When cubic CdMgO2 [Fd-3m] is calculated with r²SCAN, the volume is 11.2 Å³/atom.
When PbZrTe [P4/nmm] is calculated with rev-vdW-DF2, the volume is 25.7 Å³/atom.
When tetragonal Dy2Ge2In [P4/mbm] is calculated with r²SCAN, the volume is 22.5 Å³/atom. In experiments on it, the volume is 22.20 Å³/atom (120 K, diffraction).
When orthorhombic potassium dichloroargentate [Pmn21] is calculated with r²SCAN, the volume is 26.1 Å³/atom.
When Ba3SnN [P63/mmc] is calculated with r²SCAN+rVV10, the volume is 33.7 Å³/atom.
When orthorhombic F2OSn [Imma] is calculated with rev-vdW-DF2, the volume is 14.9 Å³/atom.
We ran r²SCAN on hexagonal niobium ditelluride [P63/mmc] and found that its volume is 29.3 Å³/atom. As measured, NbTe2 (C2/m) has a volume of 26.20 Å³/atom (diffraction).
We ran r²SCAN on tetragonal BaSr2 [I4/mmm] and found that its volume is 59.0 Å³/atom.
We ran GGA-PBE on ZnGa2 [P4/mmm] and found that its volume is 18.2 Å³/atom.
When tetragonal CaSbScTe [P4/mmm] is calculated with r²SCAN+rVV10, the volume is 28.2 Å³/atom.
We ran r²SCAN+rVV10 on monoclinic Bi2NaS4Tl [P2/m] and found that its volume is 25.4 Å³/atom.
When cubic Cd3Rh4Sn [Im-3m] is calculated with r²SCAN, the volume is 16.2 Å³/atom.
When cubic CaGaLiMg [F-43m] is calculated with GGA-PBEsol, the volume is 20.3 Å³/atom.
When orthorhombic Ac2Br5Cl [Amm2] is calculated with r²SCAN+rVV10, the volume is 31.8 Å³/atom.
We ran r²SCAN+D4 on orthorhombic niobium dioxide bromide [Pnma] and found that its volume is 17.6 Å³/atom.
When orthorhombic Al9Ca2Ir3 [Cmcm] is calculated with r²SCAN, the volume is 16.8 Å³/atom. In the lab, it shows a volume of 16.87 Å³/atom (293 K, diffraction).
We ran r²SCAN+rVV10 on WSi2As2P2 [R3m] and found that its volume is 19.8 Å³/atom.
When hexagonal Ca2Ge3La3 [P63/mcm] is calculated with r²SCAN+rVV10, the volume is 29.0 Å³/atom.
We ran r²SCAN on rhombohedral N3NaZn4 [R-3m] and found that its volume is 12.1 Å³/atom.
We ran r²SCAN+rVV10 on triclinic Na6O5P2S3 [P1] and found that its volume is 16.2 Å³/atom.
We ran GGA-PBEsol on tetragonal AgH2Pd2 [I4/mmm] and found that its volume is 10.1 Å³/atom.
We ran r²SCAN on orthorhombic In2Na [Imma] and found that its volume is 27.2 Å³/atom.
We ran r²SCAN+rVV10 on Sn2Sb2Se5 [P-3m1] and found that its volume is 27.0 Å³/atom.
We ran r²SCAN on orthorhombic BrCaS2Sb [Pnma] and found that its volume is 25.9 Å³/atom.
We ran r²SCAN on BaTaNbO6 [P-1] and found that its volume is 13.9 Å³/atom.
We ran r²SCAN+rVV10 on orthorhombic potassium tetrafluoroberyllate [Pnma] and found that its volume is 13.9 Å³/atom. In the lab, it shows a volume of 14.41 Å³/atom (diffraction).
We ran r²SCAN+rVV10 on CsPdPtSe3 [C2/m] and found that its volume is 27.7 Å³/atom.
We ran r²SCAN on hexagonal TcTe2Zr6 [P-62m] and found that its volume is 21.8 Å³/atom.
When orthorhombic Ga2SSe2 [Imm2] is calculated with r²SCAN+rVV10, the volume is 23.7 Å³/atom.
When trigonal Al2CaSi2 [P-3m1] is calculated with r²SCAN+rVV10, the volume is 20.9 Å³/atom. Measurements on it find a volume of 21.11 Å³/atom (diffraction).
When rhombohedral Mg4Sb2SrTe2 [R-3m] is calculated with optB86b-vdW, the volume is 28.5 Å³/atom.
We ran r²SCAN on 2H-MoTe2 [P63/mmc] and found that its volume is 27.0 Å³/atom. Measurements on it find a volume of 24.96 Å³/atom (diffraction).